Computed values

| Compound | Space group | Case | Method | Remark | Result | experiment |
|---|---|---|---|---|---|---|
| GaB$_2$As$_3$ | Imm2, no. 44 | -0.5% (001) biaxial strain | PW91 | - | mean electron effective mass 0.32 electron masses | - |
| ordered In$_{0.25}$Ga$_{0.5}$Al$_{0.25}$Sb | Pmm2, no. 25 | -0.75% (100) biaxial strain | PBEsol | - | longest distance from Sb to its first shell of neighbours 2.784 Å; strain normal to the (100) plane 0.500 % | - |
| Pb$_3$S$_2$Se | P-3m1, no. 164 | -1% (0001) biaxial strain | WC | - | theoretical smallest direct gap 0.273 eV | - |
| rhombohedral sodium niobate | R3c, no. 161 | - | r2SCAN | - | formation energy -2.7 eV per atom | NaNbO3 (Pbcm): formation enthalpy -1315.9 kJ/mol, or -2.7277 eV/atom (298 K) |
| Si$_7$C | P-43m, no. 215 | -3% (001) biaxial strain | GFN1-xTB (tight binding) | - | density of states within about 0.2 eV of the Fermi level 0.206 states/eV per atom; energy relative to the unstrained cell 17.25 meV/atom; mean in-plane stress, positive in tension -4.840 GPa | - |
| SnO2 | P3221 | - | PBE | without LO-TO splitting | highest zone-center phonon frequency 753 cm⁻¹ | SnO2 (rutile, P42/mnm): highest zone-centre phonon 776 cm⁻¹ (single crystal, B2g, Raman) |
| ilmenite-type ZnSiO3 | R-3 | - | PBE | - | hole mass (harmonic mean over directions) 2.241 m_e | - |
| SbAgSn$_2$In$_2$ | P-6m2, no. 187 | - | PBE | doubtful: the k-mesh, or the interpolation on it, may be too coarse | density of states within about 0.2 eV of the Fermi level 0.386 states/eV per atom | - |
| WNb$_2$Zr$_3$N$_6$ | Cmmm, no. 65 | - | PBE | doubtful: it includes the strain energy of another functional's geometry | formation energy -1.2 eV per atom | - |
| Ga$_{12}$P$_6$As$_3$BiSb$_2$ | P1, no. 1 | - | PET-OMat-S+D3(BJ) (machine-learned potential) | - | lowest optical phonon at the zone centre (negative if imaginary) 32.18 cm⁻¹ | - |
| CuLaS$_2$ | P2$_1$/c, no. 14 | +2% [010] uniaxial strain | PBEsol | - | lattice constant a 6.441 Å; lattice constant b 7.380 Å; lattice constant c 6.803 Å; density 5.526 g/cm³; mean distance to the nearest neighbour 2.448 Å; shortest distance from La to its first shell of neighbours 2.849 Å | CuLaS2 (P21/c): a = 6.619, b = 7.31, c = 6.926 Å (diffraction, on the paper's own axes); unstrained CuLaS2 (monoclinic, P21/c): density 5.3 g/cm³ (single crystal, X-ray density) |
| alpha-Ga4GeO8 | C2/m | - | PBEsol | - | volume 11 Å³ per atom | volume 10.84 Å³/atom (diffraction) |
| AlIn$_5$Sb$_6$ | Cm, no. 8 | - | SevenNet-0 (machine-learned potential) | - | bulk modulus 39 GPa | - |
| CoCu2Al3 | Fmm2 | at 5 GPa | PBEsol | - | density of states within about 0.2 eV of the Fermi level 0.475 states/eV per atom | - |
| MoHfNa$_2$O$_6$ | R3, no. 146 | +1% [1-100] uniaxial strain | PET-OMat-S (machine-learned potential) | - | volume 12 Å³ per atom | - |
| ordered H$_2$Mg$_{0.5}$Cd$_{0.5}$O$_2$ | - | two-dimensional (2D) nanosheet, in-plane ε$_{xx}$ = ε$_{yy}$ = +1% | r2SCAN | - | ionization potential 4.5 eV | - |
| La2FeAlO6 | P4/mmm | - | PBE | - | density of states within about 0.2 eV of the Fermi level 0.261 states/eV per atom; spin polarisation near the Fermi level -58.53 % | - |
| Cd3SSeTe | Cm | Cm order with 57% unlike pairs | PBEsol | - | energy relative to the Cm order with 71% unlike pairs 1.700 meV/atom | - |
| TaWRu3Co3 | P4mm | +0.75% biaxial strain in the (001) plane | PET-MAD-S 1.6 (machine-learned potential) | - | volume 13 Å³ per atom | - |
| FeCo | Cmmm, no. 65 | - | PBE | - | volume 11 Å³ per atom | FeCo (Pm-3m): volume 11.66 Å³/atom (diffraction) |
| Sn$_2$Au$_2$CuMn$_3$ | Amm2, no. 38 | +2% [100] uniaxial strain | PBE | - | volume 17 Å³ per atom | - |
| ordered InSe$_{0.5}$S$_{0.5}$ | - | two-dimensional (2D) nanosheet | MACE-MPA-0 (machine-learned potential) | - | formation energy -0.5 eV per atom | - |
| calcium titanate | Pm-3m, no. 221 | same cell size and shape as PbTiO$_3$ | r2SCAN | - | mean electron effective mass 0.62 electron masses | - |
| VMg$_4$N$_4$ | P-43m, no. 215 | - | optB88-vdW | doubtful: it includes the strain energy of another functional's geometry | formation energy -0.7 eV per atom | - |